monoclinic Sr₄PtPd [C2/m, monoclinic] was studied in GGA-PBEsol, where its density of states within about 0.2 eV of the Fermi level equals 0.348 states/eV per atom, its shear modulus (Hill average) equals 7.43 GPa, its Young's modulus (Hill average) equals 19.67 GPa, its Poisson's ratio (Hill average) equals 0.324, its longitudinal speed of sound in a polycrystal equals 2.435 km/s and its transverse speed of sound in a polycrystal equals 1.244 km/s. Within r2SCAN+D3(BJ)-ATM, orthorhombic Rb₃TaSe₂Po₂ [Fmm2, orthorhombic] is found to have a volume of 40.7 Å³/atom. orthorhombic Pb₄S₃Se [Pmmm, orthorhombic] was studied in HISS+SOC (remark: doubtful: the gap is so narrow that the bands may be inverted), where its hole mass (harmonic mean over directions) equals 0.071 m_e. Within r²SCAN, tetragonal Li₃CuCl₄ [I-42m, tetragonal] (remark: doubtful) is found to have a hole mass (harmonic mean over directions) of 6.764 m_e. BaNa2Mg [Fm-3m] (on the lattice of BaCa2Mg) was studied in HSE, where its theoretical band gap equals 0.00 eV. Within GGA-PBEsol, cubic barium aluminum tantalate (Ba₂AlTaO₆) [Fm-3m, cubic] is found to have a static permittivity of 23.6. Within WC, cubic TaPt₃ [Pm-3m, cubic] (in the unit cell of TaRu₃) is found to have a density of states within about 0.2 eV of the Fermi level of 1.163 states/eV per atom and a mean Fermi velocity of 2.800 10⁵ m/s. Within PET-OMAD-S (machine-learned potential), trigonal CsCu₃SSe [P3m1, trigonal] (remark: without LO-TO splitting) is found to have a top optical phonon of 407 cm-1. Within HSE, hexagonal Zr₄InAl [P-6m2, hexagonal] is found to have a lowest optical phonon at the zone centre (negative if imaginary) of 86.22 cm⁻¹. orthorhombic In₄NP₃ [Pmm2, orthorhombic] was studied in GFN1-xTB (tight binding) (remark: without LO-TO splitting), where its top optical phonon equals 400 cm-1. Within GGA-PBEsol, NaBiSeTe [R3m] (remark: without LO-TO splitting) is found to have a top optical phonon of 155 cm-1. Within r²SCAN, rhombohedral CsLaIn₂I₆ [R3, rhombohedral] (biaxially strained by +1.6% in the (0001) plane) is found to have a lattice constant a of 8.911 Å, a lattice constant c of 22.70 Å, a density of 4.030 g/cm³, a mean distance to the nearest neighbour of 3.304 Å, a shortest distance from I to its first shell of neighbours of 3.173 Å and a longest distance from I to its first shell of neighbours of 3.811 Å. Within LDA, Pb3Sn2S3Se2 [R3m] is found to have a volume of 25.3 Å³/atom. Within r²SCAN, cubic CuAuSn [F-43m, cubic] is found to have a density of states within about 0.2 eV of the Fermi level of 0.360 states/eV per atom, a mean Fermi velocity of 11.52 10⁵ m/s, a Drude plasma energy (mean over directions) of 7.913 eV and a resistivity times mean free path, ρλ (mean over directions) of 9.133 10⁻¹⁶ Ω m². Within WC, tetragonal B₂AsSb [P-4m2, tetragonal] (strained +3% in shear between [100] and [001]) is found to have an energy relative to the unstrained cell of 5.219 meV/atom and a shear stress of 3.440 GPa. Within GGA-PBEsol, phase III nitrate of potash (biaxially strained by +0.5% in the (10-10) plane) (remark: without LO-TO splitting) is found to have a top optical phonon of 1380 cm-1. La2PtPdP2 [P-6m2] was studied in HSE, where its density of states within about 0.2 eV of the Fermi level equals 0.181 states/eV per atom, its shear modulus (Hill average) equals 53.29 GPa, its Young's modulus (Hill average) equals 138.8 GPa, its elastic constant C11 equals 217.9 GPa, its elastic constant C12 equals 96.59 GPa and its elastic constant C13 equals 72.12 GPa. rhombohedral PbSi₃Ge₄ [R3m, rhombohedral] was studied in optB88-vdW, where its density of states within about 0.2 eV of the Fermi level equals 0.136 states/eV per atom. Within LDA, hexagonal titanium (Ti) [P6/mmm, hexagonal] (ε_[1-100] = +2.4%, uniaxial) is found to have a volume of 16.1 Å³/atom. As measured, unstrained Ti (P63/mmc) has a volume of 17.66 Å³/atom (diffraction). rhombohedral Ir₄Cu₃ [R3, rhombohedral] (at a pressure of 20 GPa) was studied in HSE, where its density of states within about 0.2 eV of the Fermi level equals 0.615 states/eV per atom. Ba2AuAs [R3m] was studied in GGA-PBEsol, where its shear modulus (Hill average) equals 12.98 GPa, its Young's modulus (Hill average) equals 33.67 GPa, its elastic constant C11 equals 44.29 GPa, its elastic constant C12 equals 21.45 GPa and its elastic constant C13 equals 18.56 GPa. Within HSE, trigonal Au₂AgGa₂ [P-3m1, trigonal] (remark: doubtful: it relaxed to a cell whose proportions differ from the given one's by over 8%) is found to have a lowest optical phonon at the zone centre (negative if imaginary) of 61.22 cm⁻¹. hexagonal ScV₃B₈ [P6/mmm, hexagonal] was studied in r²SCAN, where its phonon-limited resistivity at 300 K equals 12.3 μΩ cm. Within HSE12s, B-type scandium sesquioxide is found to have a theoretical band gap of 5.64 eV. In the lab, Sc2O3 (Ia-3) shows a band gap of 5.9 eV (single crystal).